BSi2As [I-42d, tetragonal], under biaxial strain of +1.5% in the (001) plane; HSE06; cell length a 5.147 angstrom; lattice constant c 9.924 angstrom; ρ 3.585 g/cm³; average nearest-neighbor distance 2.126 angstrom; minimum distance from As to its nearest neighbors 2.401 angstrom; longest center-to-vertex distance in the As coordination polyhedron 2.401 angstrom
PdInBi [P63mc, hexagonal]; PET-OMat-S (machine-learned potential); formation energy -0.22 eV atom⁻¹
VMoNbS6 [Cm], -1% biaxial strain in the (001) plane; HSE06+D3(BJ); average volume per atom 16.4 Å³ per atom
ordered Zn0.75Cd0.25S [P-43m, cubic]; r2SCAN (remark: without LO-TO splitting); highest-frequency Γ mode without LO–TO splitting 324 cm-1
ZrTiPt2Si2 [P-4m2, tetragonal], under biaxial strain of -4.5% in the (001) plane; PBEsol; E_strained − E_unstrained 52.26 meV atom⁻¹; mean in-plane normal stress in the tension-positive convention -10.58 GPa
KNa2Au3SbP [R3m, rhombohedral]; PBEsol; bulk modulus B0 32 GPa
chalcopyrite CuInS2 [I-42d]; PET-OMAD-S (machine-learned potential); average volume per atom 20.8 Å³ per atom [measured: volume = 21.22 Å³/atom (diffraction)]
ScNi [Pm-3m, cubic]; HISS; computed bandgap energy 0.00 eV